DFT results

r²SCAN+D3(BJ) run on ZnSiN2 (zinc silicon nitride) (space group P-6m2, #187) finished: average DOS within approximately ±0.2 eV of the Fermi level = 0.254 states/eV per atom, mean Fermi speed = 5.217 10⁵ m/s
DFT (PBE) run on Sr4In2PN (space group Amm2), -1% uniaxial strain along [100] finished: total energy per atom referenced to zero strain = 0.529 meV per atom, uniaxial stress (tension positive) = -0.525 GPa
r²SCAN+D3(BJ) run on HfTiS4 (space group P-3m1) finished: mean atomic volume = 20.7 Å³/atom
DFT (PBEsol) run on FeRuBi2O6 (space group R3, #146), +2% biaxial strain in the (0001) plane, other dimensions held finished: mean distance to the closest neighbouring atom = 2.089 angstrom, minimum first-shell distance around Ru = 2.043 angstrom, longest center-to-vertex distance in the Ru coordination polyhedron = 2.044 angstrom
r2SCAN meta-GGA run on InAlPBi (space group Pmm2, #25) finished: lowest optical phonon frequency at Γ (imaginary shown as negative) = 55.30 cm⁻¹
DFT (PBE) run on TaCr2 (space group P63/mmc), at 5 GPa finished: calculated band gap Eg = 0.00 eV
DFT-LDA run on CuAu-ordered GaAlN2 (space group P-4m2), -1.5% uniaxial strain along [001] finished: mean atomic volume = 10.6 Å³/atom
DFT (PBEsol) run on anti-K2NiF4-type Bi2Ca4O, +3% uniaxial strain along [001] finished: total energy per atom referenced to zero strain = 4.772 meV per atom, uniaxial stress (tension positive) = 2.012 GPa
DFT (PBE) run on TiHfSi2C4 (space group P3m1, #156), +3% biaxial strain in the (0001) plane finished: total energy per atom referenced to zero strain = 22.35 meV per atom, mean in-plane stress (negative in compression) = 9.336 GPa
DFT-LDA run on SnGeBi2Te5 (space group R3m, #160) finished: formation energy = -0.18 eV/atom
DFT (PBE) run on HgLi6O4 (space group P4_2/nmc, #137) finished: orientationally averaged effective hole mass (harmonic average) = 2.114 mₑ
DFT (PBEsol) run on Ti4V4CN7 (space group Amm2) finished: formation energy = -1.40 eV/atom
DFT-LDA run on PtIn2 (space group Fm-3m) finished: average DOS within approximately ±0.2 eV of the Fermi level = 0.369 states/eV per atom, mean Fermi speed = 11.62 10⁵ m/s
DFT (PBEsol) run on cubic double perovskite BiYBa2O6 finished: isotropic shear modulus μ (Hill approximation) = 72.57 GPa, Hill-averaged Young's modulus = 182.9 GPa, elastic stiffness constant C11 = 255.5 GPa, elastic stiffness constant C12 = 62.61 GPa, elastic stiffness constant C44 = 59.91 GPa
PET-OMat-S (machine-learned potential) run on Hf2SrBaO6 (space group P4/mmm, #123), -1.2% uniaxial strain along [110] finished: mean atomic volume = 14.4 Å³/atom
DFT (PBEsol) run on HfTaN2 (space group Amm2), +3% uniaxial strain along [001], other dimensions held finished: average DOS within approximately ±0.4 eV of the Fermi level = 0.323 states/eV per atom, total energy per atom referenced to zero strain = 16.76 meV per atom, uniaxial stress (tension positive) = 15.98 GPa
MACE-MPA-0 (machine-learned potential) run on TiBe2GeO6 (space group R3, #146) (remark: without LO-TO splitting) finished: highest-frequency Γ mode without LO–TO splitting = 710 cm⁻¹
MACE-MPA-0 (machine-learned potential) run on NiIrCo2As2 (space group P-62m, #189), +1% biaxial strain in the (0001) plane (remark: doubtful: it relaxed to a cell whose proportions differ from the given one's by over 8%) finished: total energy per atom referenced to zero strain = 1.678 meV per atom, mean in-plane stress (negative in compression) = 1.947 GPa
DFT (PBE) run on WSSe, 2D form, +1% biaxial strain in its plane (remark: without LO-TO splitting) finished: highest-frequency Γ mode without LO–TO splitting = 404 cm⁻¹
GLLB-SC run on Zn3BeS4 (space group P3m1, #156) finished: average electron effective mass = 0.24 mₑ
DFT (PBE) run on InAsO4 (indium(III) arsenate) (space group Cmmm, #65) (remark: without LO-TO splitting) finished: highest-frequency Γ mode without LO–TO splitting = 733 cm⁻¹
DFT (PBEsol) run on ZnKNaO2 (space group I4mm, #107), at 7.5 GPa finished: a-axis length = 3.429 angstrom, lattice constant c = 12.77 angstrom, ρ_calc = 3.526 g/cm^3, mean distance to the closest neighbouring atom = 2.014 angstrom, ⟨d⟩ from the K site to its 5 NNs = 2.466 angstrom
r²SCAN+rVV10 run on SnHfS4 (space group P2/m, #10) finished: lowest optical phonon frequency at Γ (imaginary shown as negative) = 47.91 cm⁻¹
rev-vdW-DF2 run on NbCrS2Se2 (space group P2/m, #10) finished: average DOS within approximately ±0.2 eV of the Fermi level = 0.439 states/eV per atom, spin polarisation in the vicinity of the Fermi level = 17.19 %, maximum local spin moment = 2.397 μB
DFT (PBEsol) run on InScYN3 (space group Imm2, #44), +5.4% shear strain between [001] and [100] finished: lowest optical phonon frequency at Γ (imaginary shown as negative) = 110.1 cm⁻¹, mean electronic dielectric constant ε∞ = 9.462, mean long-wavelength refractive index = 3.076
CHGNet 0.3.0 (machine-learned potential) run on bcc molybdenum finished: isotropic shear modulus μ (Hill approximation) = 48.15 GPa, Hill-averaged Young's modulus = 136.9 GPa, elastic stiffness constant C11 = 366.6 GPa, elastic stiffness constant C12 = 254.4 GPa, elastic stiffness constant C44 = 43.48 GPa, Poisson's ratio (Voigt–Reuss–Hill average) = 0.422; vs expt.: shear modulus 126 GPa (bcc), Young's modulus 324 GPa (wire), C11 459 GPa (single crystal, 298 K), C12 163 GPa (body-centered cubic, quoted earlier experiment), C44 109.2 GPa (bcc, 298 K), Poisson's ratio 0.31 (polycrystal, 295 K)
DFT-LDA run on Si3GeSn2 (space group Imm2, #44), +1% biaxial strain in the (001) plane finished: calculated band gap Eg = 0.00 eV
DFT (PBE) run on RhSr2O2S2 (space group Imm2, #44), +3% biaxial strain in the (001) plane finished: net magnetization = 0.12 μB/atom
DFT (PBEsol) run on TiSe2 (titanium diselenide), 2D form, on the lattice of TaSe2 finished: workfunction = 5.33 eV
MACE-MPA-0 (machine-learned potential) run on CdBeSSe (space group P3m1) finished: formation energy = -0.58 eV/atom
HSE06@PBE run on AlGaYN3 (space group Cm, #8), +3% shear strain between [001] and [100] finished: calculated band gap Eg = 3.59 eV
optB88-vdW run on Sn2MgCa (space group P4/mmm, #123), on the lattice of CaZnSn2 (remark: doubtful) finished: mean Fermi speed = 6.843 10⁵ m/s